DFT results

## PbFCl-type yttrium oxide chloride
rev-vdW-DF2 results
ΔH_f: -3.32 eV/atom
lab value: formation enthalpy -3.53 eV/atom (powder, 298 K, oxide melt drop solution calorimetry)

## NaSc(CO₃)₂ in R-3, no spin
r2SCAN meta-GGA results
ΔH_f: -2.25 eV/atom

## LaRh₃CdS₂ in R-3m
DFT (PBE) results
ΔH_f: -0.81 eV/atom

## InTaS₃I in Pca2₁
r2SCAN+rVV10 results
ΔH_f: -0.91 eV/atom

## YPtAs in P63mc
DFT (PBE) results
ΔH_f: -1.22 eV/atom

## LiLa₃SnS₇ in P6₃
r2SCANh results
ΔH_f: -1.97 eV/atom

## V₂OSe₂ in I4/mmm
r2SCAN+rVV10 results
ΔH_f: -1.49 eV/atom

## LiCaOF in P4/nmm
r2SCAN meta-GGA results
ΔH_f: -2.93 eV/atom

## Ba₂La₂CoTe₂O₁₂ in R-3
r2SCAN+U results
ΔH_f: -2.52 eV/atom

## NaFe₂GeN in Cmcm
r2SCAN meta-GGA results
ΔH_f: -0.07 eV/atom

## CaBeGe in P-6m2
r2SCAN meta-GGA results
ΔH_f: -0.48 eV/atom

## Cr₂SeBr₃ in Cc
r2SCAN+rVV10 results
ΔH_f: -0.94 eV/atom

## Li₃TaS₄ in Pmn2₁
HSE06 hybrid DFT results
ΔH_f: -1.31 eV/atom

## ordered W₀.₅Mo₀.₅O₃ in P1, no spin
r2SCAN meta-GGA results
ΔH_f: -2.17 eV/atom

## CsLaS₂ in R3m
r2SCAN+rVV10 results
ΔH_f: -2.16 eV/atom

## TiMn₄Co₁₀Ge₅ in I4/m
r2SCAN meta-GGA results
ΔH_f: -0.32 eV/atom